Computed values

RPBE gives the (110) surface plane of ordered Zr0.5Ti0.5O2 in Pmc21, No. 26 (10.8-Å-thick slab) (remark: doubtful: it includes the strain energy of another functional's geometry) a γ_surf of 0.3 J m⁻².

PBE0@PBE gives a slab cut parallel to the (110) plane of LiN3Si2 (≈9-Å-thick layer with the outermost Li substituted by Ag, indices in the ordered crystal's lattice basis) an electron affinity χ of 2.1 eV.

PBEsol predicts that the (010) surface plane of AlBGaP3 in Imm2, No. 44 (7.2-Å-thick slab) has an electron affinity χ of 4.9 eV.

PBEsol gives Ge3NiPd2PtSi in Pm, No. 6 a density of states N(E) averaged over approximately E_F ± 0.4 eV of 0.284 states/eV per atom and an energy of mixing ΔE_mix (reference states: PtPd2NiGe4 and PtPd2NiSi4, both in space group Pm) of 4.749 meV/atom.

PBEsol predicts that the (110) surface of AlN in Fm-3m (4.3 Å film) has a workfunction of 4.4 eV. Measurements on AlN (P63mc) find a work function of 4.7 eV.

LDA gives CHf4N2 in I-4m2, No. 119 a density of states N(E) averaged over approximately E_F ± 0.4 eV of 0.495 states/eV per atom.

HSE06+D3(BJ) predicts that MgZnO2 in P3m1 has a calculated bandgap energy of 3.5 eV. In the lab, MgZnO2 (alloy, P63mc) shows a band gap of 4.5 eV (film).

LDA (VWN) predicts that Cd_{Li} in LiPt2 in Fd-3m, No. 227 (on 1 of 8 sublattice sites) has a density of states N(E) averaged over approximately E_F ± 0.4 eV of 0.394 states/eV per atom.

MACE-MPA-0 (machine-learned potential) predicts that V_{Mg}[0] (4-fold site) in ClMg2P in P3m1, No. 156 (36-atom host supercell, chemical potentials taken from the elemental phases) has a formation energy E_f of 1.8 eV.

r²SCAN+D3(BJ) gives Bi3S2SbSe3Te in Cm, No. 8 an average electron effective mass of 0.24 m_0.

LDA gives a two-dimensional structure of ordered Hf0.5Ti0.5S2 in P2/m, No. 10 (layer count 2) an IP of 6.2 eV.

LDA gives HgPt2Si4Zn in P-3m1, No. 164 (remark: doubtful: the cell and its end members may not have kept one structure) an energy of mixing ΔE_mix (reference states: PtZnSi2 and PtHgSi2, both in space group P-3m1) of -4.563 meV/atom.

AM05 predicts that the (100) surface plane of ordered Hf0.5Zr0.5O2 in P21, No. 4 (10.1-Å-thick slab) has a calculated bandgap energy of 3.3 eV.

LAK gives the (11-20) surface of AlBAs2 in R3m (16.4 Å film) an IP of 4.8 eV.

RPBE predicts that the (110) surface plane of AsGa (18.1-Å-thick slab) (remark: doubtful: it includes the strain energy of another functional's geometry) has a γ_surf of 0.4 J m⁻². When the (110) surface of AsGa (F-43m) is measured, the surface energy is 0.86 J/m² (zinc-blende, (110) face).

PBE predicts that ordered Zr0.5Ti0.5S2 in P-3m1, No. 164 ((0001) biaxial strain, ε_∥ = +1%) has a calculated occupied-unoccupied gap of 0.084 eV.

r²SCAN predicts that LaNaTe2 in R-3m, No. 166 has a lattice parameter along the a axis of 4.638 angstrom, a lattice parameter c of 22.40 angstrom, a calculated density of 4.979 g/cm^3, a ⟨d_NN⟩ of 3.251 angstrom and a shortest interatomic distance of 3.237 angstrom.

PBE predicts that the (11-20) surface plane of C2GeSi2Sn in P3m1, No. 156 (7.1-Å-thick slab) has a calculated bandgap energy of 0.1 eV.

HSEsol predicts that a neutral Si vacancy (site 5 of 5) in SnCSi14 in P-42m (32-atom cell) has a calculated occupied-unoccupied gap of 0.184 eV.

PBE predicts that Cu_{Sn}[0] in stannite Cu2Se4SnZn (32-site supercell) has an average outward relaxation of the first-neighbor shell around the defect of -0.191 angstrom and a maximum displacement of a host atom from its unrelaxed position of 0.195 angstrom.

PBE gives Si a calculated max. energy gap near E_F of 0.638 eV and a calculated occupied-unoccupied gap of 0.638 eV. Measurements on Si (Fd-3m) find a band gap of 1.1 eV (diamond cubic).

HSE06 gives Fe_{Mn} in rutile-type F2Mn (on 1 of 8 sublattice sites) (remark: doubtful) a calculated max. energy gap near E_F of 3.589 eV. When undoped F2Mn (rutile, P42/mnm) is measured, the band gap is 9.0 eV.

PBE predicts that BiRh2SbZr2 in R3m, No. 160 has a hole eff. mass (directional harmonic avg.) of 0.406 m_0, a shear modulus (VRH average) of 57.25 GPa, a Young's modulus (Voigt–Reuss–Hill average) of 149.7 GPa, an elastic stiffness coefficient c11 of 207.1 GPa and an elastic stiffness coefficient c12 of 91.96 GPa.

PBEsol predicts that NiCu2 in Fmmm has a calculated bandgap energy of 0.0 eV.

MACE-MPA-0 (machine-learned potential) predicts that the (110) surface plane of GeNiPdSi in Pmm2, No. 25 (4.6-Å-thick slab) has a γ_surf of 0.7 J m⁻².

PBEsol predicts that the (001) surface plane of alpha-NaO3V in C2/c, No. 15 (11.1-Å-thick slab) has a ⟨d_NN⟩ of 1.812 angstrom, a separation of the film's two opposite outermost atomic planes of 9.950 angstrom and a shortest interatomic distance of 1.625 angstrom.

PBEsol gives the (001) surface plane of CuNi2Ru2 in C2/m, No. 12 (5.4-Å-thick slab) a γ_surf of 3.7 J m⁻².

MACE-MPA-0 (machine-learned potential) predicts that Si7C in P-43m has a bulk elastic modulus of 81 GPa.

rev-vdW-DF2 gives the (001) surface of Zr2N in P42/mnm (8.2 Å film) a workfunction of 3.3 eV.

r²SCAN+D4 predicts that a two-dimensional structure of Ga5InTe6 in Cm, No. 8 (layer count 2) has an IP of 5.1 eV.

PET-OMAD-S (machine-learned potential) predicts that a neutral Al vacancy (next to 6 Al, 3 Nb and 3 Ti) in Ti3NbAl2C2 in P3m1 (32-atom cell, from the pure elements) has a formation energy E_f of 2.7 eV.

MS2 predicts that a neutral Sr vacancy in cubic SrTiO3 in Pm-3m (40-atom cell) (remark: doubtful) has a net spin magnetic moment per cell of 0.203 Bohr magnetons and a maximum site-projected spin moment of 0.009 Bohr magnetons.